Compound	Symmetry	Case	experiment	Theory	Result
N1 S1 Y2	R3m, rhombohedral	-	-	r²SCAN	density of states N(E) averaged over approximately E_F ± 0.2 eV 0.457 states/eV per atom; avg. Fermi velocity v_F 3.707 10⁵ m/s; intraband plasma frequency ω_p (isotropic average) 3.286 eV; ab-plane unscreened plasma frequency 3.823 eV; ω_p ∥ c 1.779 eV; ρ_0λ averaged over transport directions 18.85 10⁻¹⁶ Ω m²
Cd1 Ga2 Se2 Te2	C2, monoclinic	-	-	PBEsol	mean atomic volume 28.4 A^3/atom
MgHgSn2AsP3	P1	-	-	PBEsol	calculated band-gap energy 0.33 eV
Ir2 Mo1 Zn1	Cmmm, orthorhombic	-	-	LAK	density of states N(E) averaged over approximately E_F ± 0.4 eV 0.476 states/eV per atom
Ga3 La4 Ni1	Pmm2, orthorhombic	-	-	PBEsol	mean atomic volume 25.2 A^3/atom
F3 Li3 Mo1 O3	R3, rhombohedral	-	-	HSE06+BSE	E_B of the lowest-lying direct exciton 2.973 eV; lowest bright exciton energy 4.095 eV; real part of the complex refractive index at 589 nm with excitonic effects 1.800
Rh3CuAl4	P4/mmm	-	-	r²SCAN	lowest zone-center optical phonon frequency (negative if imaginary) 95.85 cm^-1
As3 B1 Ga2	I-4m2, tetragonal	(001) biaxial strain, ε = -1.5%	-	HSE12	calculated direct band gap 1.629 eV
Ca1 Cu3 Ti2	P4/mmm, tetragonal	-	-	PBEsol	magnetic moment 0.21 Bohr magnetons per atom
TiRhAs	F-43m	-	TiRhAs (Pnma): volume 14.88 Å³/atom (diffraction)	r²SCAN	mean atomic volume 16.8 A^3/atom
MnCoZn4	P4/mmm	-	-	HSE06	magnetic moment 0.97 Bohr magnetons per atom
MoW2N6	C222	-	-	BEEF-vdW	mean atomic volume 21.2 A^3/atom